Computed values

[WC] Co2TiZr in Fm-3m, (111) biaxial strain, ε = -0.8%: net spin moment = 0.39 μB per atom
[r2SCAN+D3(BJ)] Nb8Rh in I4/mmm: calculated VBM–CBM gap = 0.00 eV
[r²SCAN] Ruddlesden-Popper O4Sr2Ti in I4/mmm: reciprocal of the direction-averaged inverse hole effective mass = 1.500 m₀
[PET-OMat-S (machine-learned potential)] AsCoS in P213: average volume per atom = 14.5 Å3/atom [experimental value: AsCoS (Pca21): volume 14.49 Å³/atom (diffraction)]
[HSE06] Cd2Hg3S5 in R3m: average volume per atom = 25.9 Å3/atom
[mBJ] AlO6SiTa in P42nm: reciprocal of the direction-averaged inverse hole effective mass = 2.012 m₀
[MACE-MPA-0 (machine-learned potential)] BaGe2IrPt in I-4m2: formation energy from the elements = -0.64 eV/atom
[r²SCAN] Au2CTa2 in R-3m: single-crystal elastic constant C33 = 314.2 GPa, single-crystal elastic constant C44 = 77.44 GPa, Poisson's ratio (Voigt–Reuss–Hill average) = 0.355, longitudinal wave speed c_L in a polycrystal = 4.173 km s⁻¹, v_t (polycrystal) = 1.977 km s⁻¹, θ_D from elastic constants = 266.3 K
[MS0] AgAl4Cu2 in Cmmm: calculated VBM–CBM gap = 0.00 eV
[r²SCAN] AgCu4Sn in C2/m: average Ag-site bond length (12 nearest neighbors) = 2.737 Å
[r2SCAN+rVV10] Ca5Mn5O13 in P4/m (remark: not the ground state): net spin moment = 0.83 μB per atom
[HSE06+D3] Se12Ti3Zr in Cm, uniaxial strain ε = +0.5% along [100]: calculated VBM–CBM gap = 0.77 eV
[PBEsol] Mo3GaC2 in P63/mmc: single-crystal elastic constant C33 = 359.0 GPa, single-crystal elastic constant C44 = 128.1 GPa, Poisson's ratio (Voigt–Reuss–Hill average) = 0.292, longitudinal wave speed c_L in a polycrystal = 6.714 km s⁻¹, v_t (polycrystal) = 3.639 km s⁻¹, θ_D from elastic constants = 525.8 K
[rev-vdW-DF2] Pt2Se5Te3Zr2 in Pm, uniaxial strain ε = +0.8% along [010]: DOS within ~0.4 eV of E_F = 0.260 states/eV per atom, strain energy per atom = 0.450 meV per atom, applied uniaxial stress (σ > 0 for tension) = 0.738 GPa
[PBEsol] CrPt12 in Im-3 (remark: not the ground state): formation energy from the elements = 0.01 eV/atom
[GFN1-xTB (tight binding)] S2Ti in P63/mmc (remark: doubtful: it relaxed to a cell whose proportions differ from the given one's by over 8%): average volume per atom = 17.1 Å3/atom [experimental value: S2Ti (C2/m): volume 39.12 Å³/atom (diffraction)]